| formula | space group | functional | result | measured |
|---|---|---|---|---|
| SrAl2ZrO6 | P4/mmm | SCAN | calculated min. direct gap 2.752 eV | - |
| ilmenite NaBiO3 | R-3 | CHGNet 0.3.0 (machine-learned potential) | volume 15.2 Å³/atom | volume = 14.31 Å³/atom (diffraction) |